DFT results

Q: What does MACE-MPA-0 (machine-learned potential) give for the cesium indium oxide CsInO2 (space group P6_3/mmc, hexagonal)?
A: The volume is 17.6 Å³/atom.

Task: estimate the MACE-MPA-0 (machine-learned potential) result for the cobalt zinc oxide CoZnO2 (space group P-6m2, hexagonal).
Answer: volume 11.8 Å³/atom

Q: What does Stillinger-Weber (force field) give for ZnTe (space group F-43m) (-4.5% uniaxial strain along [110])?
A: The volume is 28.0 Å³/atom.
In the lab, unstrained ZnTe (F-43m) shows a volume of 28.22 Å³/atom (diffraction).

Q: What does DFT (PBEsol) give for Pb2SSe (space group P4/mmm) (+1% uniaxial strain along [001])?
A: The volume is 27.3 Å³/atom.

Q: What does DFT (PBEsol) give for ordered Ta0.8Nb0.2N (space group P-6m2, hexagonal)?
A: The volume is 10.6 Å³/atom.

Task: estimate the PET-OMAD-S (machine-learned potential) result for bcc K.
Answer: volume 70.5 Å³/atom
As measured, K (Im-3m) has a volume of 75.62 Å³/atom (diffraction).

Q: What does DFT (PBE) give for the titanium tungsten germanide TiWGe (space group P-62m, hexagonal)?
A: The volume is 15.9 Å³/atom.

Task: estimate the DFT (PBE) result for Pt5PdGe2Si (space group Pm, monoclinic).
Answer: volume 15.5 Å³/atom

Task: estimate the PBE+D3(BJ) result for the iridium selenide IrSe2 (space group P-3m1, trigonal) (ε_biax = +2.4% in the (0001) plane).
Answer: volume 20.0 Å³/atom
Experimentally, unstrained IrSe2 (Pnma) has a volume of 19.35 Å³/atom (diffraction).

Task: estimate the GFN1-xTB (tight binding) result for the indium gallium aluminum phosphide InGa3Al2P6 (space group Pm, monoclinic) (+1.5% uniaxial strain parallel to [010]).
Answer: volume 22.7 Å³/atom

Task: estimate the optB88-vdW result for Cd4SSe2Te (space group Pmm2, orthorhombic).
Answer: volume 30.2 Å³/atom

Task: estimate the EAM (force field) result for the Cu-Al compound Cu6Al5 (space group C2/c, monoclinic).
Answer: volume 14.4 Å³/atom

Q: What does PET-MAD-S 1.6+D3(BJ) (machine-learned potential) give for Cd4Mg2S5Te (space group P3m1, trigonal)?
A: The volume is 25.6 Å³/atom.

Task: estimate the DFT (r2SCAN) result for the cobalt nickel silicide CoNi3Si8 (space group Cmmm, orthorhombic) (+0.8% uniaxial strain parallel to [010]).
Answer: volume 12.8 Å³/atom

Task: estimate the DFT (PBEsol) result for PbSnSSe (space group R3m, rhombohedral) (ε_biax = -0.8% in the (0001) plane).
Answer: volume 25.8 Å³/atom

Q: What does GFN1-xTB (tight binding) give for ordered Si0.5Ge0.5 (space group R-3m, rhombohedral)?
A: The volume is 23.2 Å³/atom.

Task: estimate the PET-MAD-S 1.6 (machine-learned potential) result for Au2ZnGeS4 (space group I-42m, tetragonal).
Answer: volume 21.0 Å³/atom

Q: What does MACE-MPA-0 (machine-learned potential) give for Ga2AlInAsBi3 (space group Cm, monoclinic)?
A: The volume is 31.9 Å³/atom.

Q: What does rev-vdW-DF2 give for SnGeSeTe (space group Pmn21) (+1.5% uniaxial strain along [100])?
A: The volume is 28.1 Å³/atom.

Task: estimate the DFT (PBEsol) result for Bi2GaInS6 (space group P-6m2).
Answer: volume 24.3 Å³/atom

Q: What does DFT (PBE) give for the chromium platinum nitride Cr3PtN (space group Pm-3m, cubic) (spin-polarized, FM)?
A: The volume is 11.3 Å³/atom.

Q: What does PET-OMAD-S (machine-learned potential) give for BaCdSe2 (space group R-3m) (at 6 GPa)?
A: The volume is 25.4 Å³/atom.

Task: estimate the MACE-MPA-0 (machine-learned potential) result for the scandium copper indium oxide ScCu2InO4 (space group C2/m, monoclinic) (ε_biax = -0.75% in the (001) plane).
Answer: volume 13.7 Å³/atom

Q: What does DFT (PBEsol) give for the cesium strontium chloride CsSrCl3 (space group Cmcm, orthorhombic) (ε_biax = +0.75% in the (100) plane)?
A: The volume is 33.4 Å³/atom.